DFT results

formula, space group, theory, V/N [Å^3/atom], experiment
SrBeF4, P21/c, r²SCAN, 12.3, -
NaAg2Te2, P-3m1, r²SCAN, 27.5, -
Th3Sc3Hf4Pt7Au3Pb7Sn3, R3m, r²SCAN+rVV10, 23.5, -
Zr3TeO8, P21, r²SCAN, 12.4, -
NiPtSi2, Pmn21, r²SCAN, 13.6, -
ordered Mg0.25Zn0.75O, Pmc21, r²SCAN+rVV10, 11.7, -
KLaZn2Sb2O, P4/nmm, r²SCAN+rVV10, 23.7, -
Ba2P, R-3m, r²SCAN+rVV10, 48.3, -
Nb32Ge15C, Cm, r²SCAN, 16.9, -
Zr6TlAl6C9Sb2, P-3m1, r²SCAN+rVV10, 14.5, -
OsSbP, Pmn21, r²SCAN, 18.1, -
Ba3Si2O7, P21/c, r²SCAN, 17.6, -
LaSCl, F-43m, r²SCAN+rVV10, 26.5, LaSCl (Pbcm): volume 28.01 Å³/atom (diffraction)
AgCu3Cl4, I-42m, r²SCAN, 20.9, -
TmIr4B4, P42/n, r²SCAN, 12.6, -
CdTi4(AsO4)6, R-3, r²SCAN, 13.8, -